DFT results

potassium hexafluorobismuthate(V) (#132) was studied in LDA (remark: doubtful: it relaxed to a cell whose proportions differ from the given one's by over 8%), where its E<sub>f</sub> equals -2.34 eV per atom.

Within r2SCAN+D3(BJ), a neutral S-on-Pt antisite (next to 6 S) in PtSTe (P-3m1) (24-atom cell) is found to have a N(E) within ~0.4 eV of E<sub>F</sub> of 0.323 states/eV per atom.

Within PBE0@PBE, the (100) facet of orthorhombic Al<sub>2</sub>BN<sub>3</sub> (Cmc2<sub>1</sub>) (8.9 Å thin film) is found to have an electron affinity χ of 1.54 eV.

Within r²SCAN, the (100) facet of tetragonal ordered Ba<sub>0.8</sub>Sr<sub>0.2</sub> (I4/m) (10.8 Å thin film) is found to have an electron work function of 2.27 eV.

A sheet of AuBiAsCl (R3m) (3 layers) was studied in vdW-DF-C09, where its N(E) within ~0.2 eV of E<sub>F</sub> equals 0.648 states/eV per atom.

Within RPBE+D3, the (10-10) facet of WZ indium monophosphide (3.6 Å thin film) is found to have a computed minimum direct band gap of 1.872 eV. Experimentally, InP (P63mc) has a band gap of 1.42 eV (nanostructure, 300 K, photoluminescence).

Within PBE+D3(BJ), monoclinic Sb<sub>2</sub>S<sub>3</sub> (diantimony trisulfide) (C2/m) is found to have a cell length a of 14.02 Å, a lattice parameter b of 3.796 Å and a c of 9.003 Å.

Within GGA-PBE, zinc incorporated on the lithium sublattice (site 1 of 2) in rhombohedral NbTaLi<sub>2</sub>O<sub>6</sub> (R3) (sublattice concentration 1/8) is found to have a substitutional energy of 3.10 eV.

Within LDA, a 2D sheet of rhombohedral NiTe (nickel monotelluride) (R-3m) (2 monolayers) is found to have a N(E) within ~0.2 eV of E<sub>F</sub> of 0.708 states/eV per atom.

Within PBE+D3(BJ), a 2D sheet of monoclinic BiSbS<sub>3</sub> (P2<sub>1</sub>/m) (1-layer slab) is found to have an electron affinity χ of 5.12 eV.

The (11-20) facet of trigonal AlIn<sub>2</sub>P<sub>2</sub>As (P3m1) (6.1 Å thin film) was studied in RPBE, where its electron affinity χ equals 4.50 eV.

Within SevenNet-l3i5 (machine-learned potential), Cl substituting for O (site 3 of 4) in SrCaIr3O8 (R3m) (1 in 16) is found to have a substitutional energy of 2.03 eV.

Within SevenNet-0 (machine-learned potential), rhombohedral SnPb<sub>4</sub>S<sub>2</sub>Se<sub>3</sub> (R-3m) is found to have a lowest optical phonon frequency at Γ (imaginary shown as negative) of 11.90 1/cm.

A 2D sheet of monoclinic Hf<sub>2</sub>SSe<sub>2</sub>Te (Pm) (4 monolayers) was studied in PBE+D3(BJ) (remark: doubtful), where its electron work function equals 4.90 eV.

Indium incorporated on the tin sublattice in a sheet of SnHfSe<sub>4</sub> (dopant: In, 16.7%) was studied in GGA-PBEsol, where its electron work function equals 5.91 eV.

Within GGA-PBEsol, orthorhombic ZnSn<sub>3</sub>O<sub>4</sub> (Pmm2) is found to have an average electron effective mass of 0.48 mₑ.

The (010) facet of monoclinic FeCo (P2<sub>1</sub>/m) (4.0 Å thin film) was studied in GGA-PBE, where its mean nearest-neighbour distance equals 2.352 Å, its slab thickness between the outermost nuclei equals 1.968 Å and its shortest interatomic distance equals 2.350 Å.

A 2D sheet of rhombohedral MoNb<sub>3</sub>S<sub>8</sub> (R3m) (1-layer slab) was studied in PBE+D3(BJ), where its mean nearest-neighbour distance equals 2.439 Å, its thickness d from the bottommost to the topmost atom equals 3.167 Å and its cell length a equals 6.558 Å.

Neutral silicon on the magnesium site in chalcopyrite magnesium silicon arsenide (32-atom simulation cell) was studied in r²SCAN, where its mean radial displacement of the defect's first coordination shell (positive outward) equals -0.146 Å and its maximum atomic displacement in the host lattice equals 0.149 Å.

Iron incorporated on the aluminum sublattice (site 3 of 4) in orthorhombic Al<sub>4</sub>TaTi (Amm2) (sublattice concentration 1/24) was studied in r²SCAN (remark: doubtful: it includes the strain energy of another functional's geometry), where its substitutional energy equals 0.18 eV.

Within LDA, the (001) facet of cubic zirconium oxide sulfide (8.6 Å thin film) is found to have an electron affinity χ of 3.23 eV.

Within GGA-PBE, the (10-10) facet of trigonal Al<sub>2</sub>In (P-3m1) (15.9 Å thin film) is found to have an electron work function of 3.86 eV.

Within r²SCAN, a neutral P-on-Ga antisite (site 1 of 6) in Ga3PSb2 (P3m1) (36-atom cell, from the pure elements) (remark: doubtful: it includes the strain energy of another functional's geometry) is found to have an E<sub>form</sub> of 1.89 eV.

Within WC, the (110) surface of rock-salt HfC (Fm-3m) (4.9 Å film) (remark: doubtful: it includes the strain energy of another functional's geometry) is found to have a γ<sub>surf</sub> of 3.95 J m-2. Experimentally, HfC (phase not stated) has a mean surface energy of 1.825 J/m² (1773 K, multiphase equilibrium).

Within MS2, CsRbAg2F6 (I422) is found to have a N(E) within ~0.4 eV of E<sub>F</sub> of 0.248 states/eV per atom.

Arsenic incorporated on the germanium sublattice (site 4 of 5) in orthorhombic PbGe<sub>7</sub> (Pmm2) (sublattice concentration 1/28) was studied in GGA-PBEsol, where its N(E) within ~0.4 eV of E<sub>F</sub> equals 0.145 states/eV per atom.

Within GGA-PBE, lutetium incorporated on the yttrium sublattice in orthorhombic AuYGe (Cmc2<sub>1</sub>) (sublattice concentration 1/8) is found to have a substitutional energy of 0.32 eV.

A neutral Sb vacancy (next to 3 Se and 3 Te) in a sheet of BiSb3Te4Se2 (20-atom cell) was studied in HSEsol (remark: doubtful), where its electron work function equals 5.64 eV.

Within GGA-PBEsol, monoclinic NiCoGeSi (P2<sub>1</sub>) is found to have an E<sub>f</sub> of -0.43 eV per atom.

Within GGA-PBE, a neutral vacant indium site in orthorhombic AlInCu<sub>2</sub>O<sub>4</sub> (Pnnm) (32 atoms per supercell, pure elements as reference) is found to have an E<sub>form</sub> of 5.10 eV.

Aluminum incorporated on the germanium sublattice (site 3 of 11) in triclinic Ge<sub>11</sub>Si (P1) (sublattice concentration 1/22) was studied in GGA-PBE, where its computed HOMO-LUMO energy gap ΔE<sub>HL</sub> equals 0.000 eV.

A 2D sheet of monoclinic ordered Cd<sub>0.5</sub>Zn<sub>0.5</sub>Cl<sub>2</sub> (C2/m) (1-layer slab) was studied in LDA, where its VBM depth below vacuum equals 8.06 eV.